Computed values

B1 LaAs
functional: DFT-r2SCAN
volume per atom: 29.8 Å³ per atom
lab value: volume 29.09 Å³/atom (diffraction)

NiCaCl3 (space group #221)
functional: DFT-PBEsol
volume per atom: 19.5 Å³ per atom

body-centered tetragonal In, +3% shear strain between [001] and [100]
functional: PW91
remark: doubtful: the k-mesh, or the interpolation on it, may be too coarse
Drude plasma energy ħω_p averaged over directions: 10.12 eV
direction-averaged ρλ: 7.362 10⁻¹⁶ Ω m²
lab value: unstrained In (I4/mmm): plasma energy 10.9 eV (unrestricted Drude plus two-Lorentz fit)

InYN2 (space group #156)
functional: PBEsol on HSE06 bands + SOC
μn (directional avg., T = 300 K): 703.2 cm2/V·s
mobility of electrons within the basal plane at T = 300 K: 895.3 cm2/V·s
electron mobility μe in the c direction at 300 K: 318.9 cm2/V·s

TiMoAl2 (space group I4/mmm)
functional: DFT-r2SCAN
density of states N(E) averaged over approximately EF ± 0.2 eV: 0.531 states/eV per atom
average vF: 4.921 10⁵ m/s
Drude plasma energy ħω_p averaged over directions: 5.005 eV
bare in-plane plasma frequency ωp,ab: 4.435 eV
Drude plasma energy ħω_p along the c axis: 5.984 eV
direction-averaged ρλ: 10.94 10⁻¹⁶ Ω m²

MoVTaP3 (space group #156)
functional: DFT-PBE
volume per atom: 14.6 Å³ per atom

2H-ZnS, at 8 GPa
functional: DFT-HSE06
theoretical band gap: 3.95 eV
lab value: ZnS (2H, P63mc) at ambient pressure: band gap 3.91 eV (2 K, gap at Gamma)

BiFeV (space group #216)
functional: PET-OMat-S (machine-learned potential)
longitudinal sound velocity vl (polycrystalline): 4.216 km/s
transverse acoustic velocity vT in polycrystalline form: 1.595 km/s
Debye temperature ΘD from the average sound velocity: 207.8 K

rock salt CsCl
functional: DFT-PBEsol
B0: 15 GPa
lab value: CsCl (CsCl structure, Pm-3m): bulk modulus 18.27 GPa (298 K, from single-crystal elastic constants)

breithauptite (NiSb) (space group P63/mmc)
functional: r²SCAN+rVV10
density of states N(E) averaged over approximately EF ± 0.2 eV: 0.446 states/eV per atom
average vF: 6.712 10⁵ m/s

WC-type MoP
functional: DFT-PBE
in-plane ρ0 × λ (⊥ c): 12.74 10⁻¹⁶ Ω m²
ρ0λ along c: 9.040 10⁻¹⁶ Ω m²

3C-SiC (space group F-43m), +3% biaxial strain in the (110) plane
functional: PET-OMat-S (machine-learned potential)
E_strained − E_unstrained: 29.84 meV/atom
half-trace of the in-plane stress tensor (compression negative): 14.37 GPa

NbVHfN3 (space group #107), on the lattice of HfTiNbN3
functional: DFT-PBEsol
density of states N(E) averaged over approximately EF ± 0.2 eV: 0.552 states/eV per atom
Drude plasma energy ħω_p averaged over directions: 6.456 eV
bare in-plane plasma frequency ωp,ab: 7.856 eV
Drude plasma energy ħω_p along the c axis: 1.276 eV
direction-averaged ρλ: 7.014 10⁻¹⁶ Ω m²
in-plane ρ0 × λ (⊥ c): 4.749 10⁻¹⁶ Ω m²

MgGeN2 (space group #160)
functional: DFT-PBEsol
lowest ω_opt(Γ) (< 0 if imaginary): 152.4 cm⁻¹

B2 HfRu (space group #221)
functional: DFT-PBEsol
C44: 85.21 GPa
Poisson's ratio νH in the Hill approximation: 0.291
longitudinal sound velocity vl (polycrystalline): 5.016 km/s
transverse acoustic velocity vT in polycrystalline form: 2.723 km/s
Debye temperature ΘD from the average sound velocity: 355.9 K

Al2CuAu (space group #156)
functional: PET-MAD-S 1.6 (machine-learned potential)
formation energy from the elements: -0.07 eV/atom